First-principles data

Task: estimate the rev-vdW-DF2 result for RuPSe (P2$_1$/c) (at 12 GPa).
Answer: wavenumber of the lowest-lying optical phonon at the Brillouin zone centre (negative if imaginary) 137.2 cm⁻¹

Q: What does r2SCAN give for Hf$_3$Zn$_2$Ga (P4/mmm)?
A: The theoretical E$_{gap}$ is 0.00 eV.

Task: estimate the LDA result for CdZnSSe (P6$_3$mc).
Answer: ΔH$_f$ -0.69 eV/atom

Q: What does HSE12 give for VWIrNi (Pmmm)?
A: The theoretical E$_{gap}$ is 0.00 eV.

Q: What does HSE06 give for B1 NaCl (+2.4% biaxial strain in the (110) plane, other dimensions held)?
A: The theoretical min. direct gap is 6.313 eV.
In the lab, unstrained NaCl (rocksalt, Fm-3m) shows a band gap of 8.4 eV (80 K, direct, Γ15(3/2)-Γ1 interband threshold, optical absorption).

Task: estimate the rVV10 result for TiPt$_2$Se$_4$Te$_2$ (P$\bar{3}$m1).
Answer: average volume per atom 24.0 Å3/atom

Q: What does revPBE0 give for CdZn$_3$S$_3$Te (Cm) (+3% uniaxial strain along [100], other dimensions held)?
A: The theoretical E$_{gap}$ is 1.74 eV.

Task: estimate the PBEsol result for LaAlCl$_6$ (Fm$\bar{3}$m) (remark: without LO-TO splitting).
Answer: top zone-centre optical mode 351 cm⁻¹

Q: What does HSE06 give for monoclinic CaGe$_2$O$_5$?
A: The average volume per atom is 11.4 Å3/atom.
In the lab, CaGe2O5 (P1) shows a volume of 11.28 Å³/atom (diffraction).

Q: What does LAK give for Ta$_2$GaC (R3m)?
A: The density of states within about 0.2 eV of the Fermi energy is 0.312 states/eV per atom and the Fermi velocity averaged over the Fermi surface is 6.008 10⁵ m/s.

Task: estimate the r2SCAN result for InFeVBr$_6$ (P312) (remark: not the ground state; doubtful: the run may have ended in a false, metastable or unconverged electronic or spin state).
Answer: wavenumber of the lowest-lying optical phonon at the Brillouin zone centre (negative if imaginary) -360.5 cm⁻¹

Q: What does EAM (force field) give for Ti$_2$W$_7$ (P$\bar{3}$m1) (remark: without LO-TO splitting)?
A: The top zone-centre optical mode is 290 cm⁻¹.

Task: estimate the r2SCAN result for Y$_4$Ga$_2$Al (R$\bar{3}$m).
Answer: crystallographic density D$_x$ 4.865 g/cm³, average nearest-neighbor distance 3.010 angstrom, unit cell dimension a 5.008 angstrom, c 24.61 angstrom and mean radius of the first coordination shell around the yttrium site 3.222 angstrom

Task: estimate the r2SCAN result for CdZn4Se2Te3 (R3m).
Answer: crystallographic density D$_x$ 5.537 g/cm³, average nearest-neighbor distance 2.552 angstrom, unit cell dimension a 4.265 angstrom, c 52.23 angstrom and average distance from the Se site to its 4 nearest neighbors 2.563 angstrom

Task: estimate the r2SCAN result for Cu2BiYO4 (#187) (2/2 SL).
Answer: CBM effective mass 0.59 mₑ

Q: What does r2SCAN give for Hf3Ti5In2 (C2)?
A: The ΔH$_f$ is -0.09 eV/atom.

Q: What does HSE12 give for MnCo (Pmma) (at 4 GPa)?
A: The theoretical E$_{gap}$ is 0.00 eV.

Q: What does HSE12 give for RhAg (Pm-3m)?
A: The average volume per atom is 15.7 Å3/atom.

Task: estimate the HSE06 result for PbPtO4 (I41md).
Answer: crystallographic density D$_x$ 10.60 g/cm³, average nearest-neighbor distance 2.007 angstrom, unit cell dimension a 6.673 angstrom, c 6.561 angstrom and average distance from the Pb site to its 6 nearest neighbors 2.132 angstrom

Task: estimate the PET-OMat-S (machine-learned potential) result for In$_4$N$_3$As (P3m1) (-1.2% uniaxial strain along [0001]).
Answer: strain energy E$_s$ 0.963 meV per atom and longitudinal stress in uniaxial tension (+) or compression (−) -1.392 GPa

Task: estimate the HSE06 result for Ba2Ga (I4/mmm).
Answer: single-crystal elastic constant C13 7.14 GPa, single-crystal elastic constant C33 18.46 GPa, single-crystal elastic constant C44 8.12 GPa, ν (Hill average) 0.213, longitudinal wave velocity of the polycrystalline aggregate 2.589 km/s and v$_t$ (polycrystal) 1.562 km/s

Q: What does revPBE0 give for LiNO2 (Imm2)?
A: The theoretical min. direct gap is 5.196 eV.

Q: What does PBEsol give for In4SiGeS2Te4 (Amm2)?
A: The ΔH$_f$ is -0.20 eV/atom.

Q: What does HSE06 give for Al5Bi2AsSb2 (R3m)?
A: The average volume per atom is 29.0 Å3/atom.

Task: estimate the r2SCAN result for Rh$_3$Zn (Pm$\bar{3}$m).
Answer: electron-phonon mass enhancement parameter λ 0.672 and electron MFP at 300 K 3.988 nm

Q: What does LDA give for AlN (F$\bar{4}$3m) (+1.2% shear strain between [001] and [110])?
A: The wavenumber of the lowest-lying optical phonon at the Brillouin zone centre (negative if imaginary) is 660.5 cm⁻¹.

Task: estimate the r2SCAN result for AgK$_2$Rb$_2$F$_5$ (C2/m).
Answer: average volume per atom 19.1 Å3/atom

Q: What does r2SCAN+D3(BJ) give for H$_2$Mg$_2$O$_3$ (P$\bar{3}$m1)?
A: The average volume per atom is 8.3 Å3/atom.

Task: estimate the MACE-MPA-0 (machine-learned potential) result for FeSe (P6$_3$/mmc).
Answer: average volume per atom 16.0 Å3/atom
As measured, it has a volume of 17.02 Å³/atom (diffraction).

Task: estimate the HSE06 result for Ga$_4$BAs$_3$Sb$_2$ (R3m) (on the lattice of Al4BAs3Sb2).
Answer: density of states within about 0.2 eV of the Fermi energy 0.037 states/eV per atom

Q: What does BEEF-vdW give for hexagonal Y$_2$O$_3$ (P$\bar{3}$m1) (+2.25% uniaxial strain along [1-100])?
A: The strain energy E$_s$ is 1.052 meV per atom and the longitudinal stress in uniaxial tension (+) or compression (−) is 1.042 GPa.

Q: What does PBEsol give for Sc$_4$Au$_3$ (R$\bar{3}$m)?
A: The wavenumber of the lowest-lying optical phonon at the Brillouin zone centre (negative if imaginary) is 53.44 cm⁻¹, the phonon-limited in-plane resistivity ρ$_{ab}$ at 300 K is 115.8 μΩ-cm, the 300 K lattice-scattering resistivity along c is 161.1 μΩ-cm, the electron-phonon mass enhancement parameter λ is 0.720 and the electron MFP at 300 K is 1.554 nm.